Crystal, Symmetry, Case, experiment, Method, Remark, Result
NaAg2GaCl6, "R3, #146", -, -, HSE06, -, calculated minimum direct band gap 3.433 eV
Lu2CCl2, "P-3m1, #164", keeping the Sc2CCl2 lattice, -, HSE06+D3(BJ), -, calculated minimum direct band gap 1.343 eV; hole conductivity effective mass (directional harmonic mean) 0.863 m₀
CuNCO, "P21/m, #11", under biaxial strain of -1.5% in the (001) plane, -, HSE06+D3, -, calculated minimum direct band gap 4.409 eV; hole conductivity effective mass (directional harmonic mean) 1.632 m₀; E_strained − E_unstrained 0.574 meV atom⁻¹; average in-plane stress (σxx + σyy)/2 (tensile > 0) -0.291 GPa
CaSbAsO6, P-31m, on the lattice of SrSbAsO6, -, AM05, -, calculated minimum direct band gap 2.883 eV
Cu2GeS3, "Imm2, #44", under biaxial strain of +1% in the (001) plane, unstrained Cu2GeS3 (Cc): band gap = 1.59 eV (exciton photoluminescence), HSE06, doubtful, calculated minimum direct band gap 0.645 eV
AuTaBr6, R-3, at 2 GPa, -, HSE06, -, calculated minimum direct band gap 1.657 eV
In3AlP2Sb2, Cm, -, -, HSE06, -, calculated minimum direct band gap 0.689 eV
C6H16B2Cl4N2, "P-1, #2", -, -, mTASK, -, calculated minimum direct band gap 8.490 eV
NaAg2AlF6, "Fm-3m, #225", P = 1.5 GPa, -, DD-r²SCANH, -, calculated minimum direct band gap 7.117 eV
Y6WO12, "R-3, #148", -, -, HSE06, -, calculated minimum direct band gap 4.559 eV
Ag3PS4, "Pmn21, #31", under +2.25% shear between [001] and [010], "unstrained Ag3PS4 (Pmn21): band gap = 2.43 eV (powder, diffuse reflectance)", rSCAN, -, calculated minimum direct band gap 1.461 eV
Al2Se3, Pna21, at 6 GPa, "Al2Se3 (defect wurtzite, P63mc) at ambient pressure: band gap = 3.1 eV (300 K)", PBEsol, -, calculated minimum direct band gap 0.679 eV
VS2H, "R3m, #160", -, -, HSE06+D3(BJ), -, calculated minimum direct band gap 2.774 eV; hole conductivity effective mass (directional harmonic mean) 2.174 m₀
RbKMg2BiSb, "Aem2, #39", -, -, evGW0@PBEsol, -, calculated minimum direct band gap 1.136 eV
Al6Si5, "R-3c, #167", +1% axial strain in the [0001] direction, -, r2SCAN, -, calculated minimum direct band gap 0.971 eV
ordered In0.6Al0.4As, "R3m, #160", -, -, HSE06, -, calculated minimum direct band gap 1.111 eV; median photon energy of the optical transitions 4.593 eV